Calculated properties

[mBJ] wurtzite BeO (P63mc), +3.6% uniaxial strain along [1-100], other dimensions held: calculated band gap = 9.17 eV [expt.: unstrained BeO (wurtzite, P63mc): band gap 10.6 eV]
[HSE12] orthorhombic ordered AlAs₀.₂₅Sb₀.₇₅ (Pmm2, orthorhombic): calculated band gap = 1.67 eV
[HSE06 hybrid DFT] alpha-lead monoxide (P4/nmm, tetragonal), +3% biaxial strain in the (110) plane, other dimensions held: calculated band gap = 2.24 eV [expt.: unstrained PbO (litharge (α, tetragonal), P4/nmm): band gap 1.9 eV]
[vdW-DF-cx] hexagonal W₃Mg₂O₈ (P6₃mc, hexagonal) (remark: doubtful: the cells may differ in a second way, such as a distortion that only some of them made, so their differences needn't come from the stated change): calculated band gap = 1.05 eV
[HSE12s] monoclinic C₂CuN₂S₂ (P2₁/c, monoclinic): calculated band gap = 2.48 eV [expt.: C2CuN2S2 (P-1): optical gap 1.3 eV (give or take 0.1, at an unstated temperature, by diffuse reflectance, on a powder)]
[DFT (PBEsol)] Mg2AlTaO6 (Fm-3m): calculated band gap = 1.65 eV
[PBEsol+DMFT] tetragonal Al₂GaTi (I4/mmm, tetragonal): calculated band gap = 0.00 eV
[HISS] orthorhombic Tl₂H₂I₃Br (Fmm2, orthorhombic): calculated band gap = 2.95 eV
[DFT-LDA] rhombohedral GeSi₈C (R3m, rhombohedral), +1.5% biaxial strain in the (10-10) plane: calculated band gap = 0.00 eV
[optB88-vdW] monoclinic Nb₂PdSe₆ (C2/m, monoclinic), on the lattice of PdNb2S6: calculated band gap = 0.00 eV
[WC] A15 V3Ge (Pm-3n): calculated band gap = 0.00 eV [expt.: band gap 0 eV (a metal, no gap)]
[PBEsol+DMFT] tetragonal AuTi₃ (P4/mmm, tetragonal), +1% biaxial strain in the (001) plane: calculated band gap = 0.00 eV [expt.: unstrained AuTi3 (A15, Pm-3n): band gap 0 eV (a metal, no gap)]
[vdW-DF-cx] tetragonal AlLiSiO₄ (I-4, tetragonal): calculated band gap = 5.23 eV
[DD-r2SCANH] orthorhombic KAlO₂ (potassium aluminate) (Pna2₁, orthorhombic), on the lattice of AgAlO2: calculated band gap = 8.50 eV
[HISS] triclinic Hg₆S₂Te₃Se (P1, triclinic): calculated band gap = 0.31 eV
[HSE06 hybrid DFT] orthorhombic BaAl₂O₄ (barium monoaluminate) (Ama2, orthorhombic), +2% biaxial strain in the (001) plane, other dimensions held: calculated band gap = 5.46 eV [expt.: BaAl2O4 (P63): optical gap 6.5 eV (roughly, at 10 K, by ultraviolet excitation spectroscopy, on a powder)]
[DD-RSH-CAM] sulvanite-type copper vanadium telluride (remark: doubtful: the step to a band edge, which was taken from another method's bands, may not hold here): calculated band gap = 1.32 eV
[revTPSS] tetragonal CuScHf (P4/nmm, tetragonal), on the lattice of HfTiCu: calculated band gap = 0.00 eV
[WC] tetragonal Au₂NbCd (P4/mmm, tetragonal): calculated band gap = 0.00 eV
[DD-PBE0] orthorhombic SeO₂ (selenium(IV) oxide) (Ama2, orthorhombic): calculated band gap = 5.87 eV
[HSE06 hybrid DFT] orthorhombic Ir₂VNbO₈ (Immm, orthorhombic): calculated band gap = 0.00 eV
[N12-SX] trigonal TiSn₂S₃Se₃ (P3m1, trigonal), at 2 GPa: calculated band gap = 0.92 eV
[sX-LDA] monoclinic AlCsS₂ (C2/c, monoclinic), +2.4% uniaxial strain along [010], other dimensions held: calculated band gap = 3.74 eV
[SOGGA11] orthorhombic W₃HfTa₂ (Cmmm, orthorhombic): calculated band gap = 0.00 eV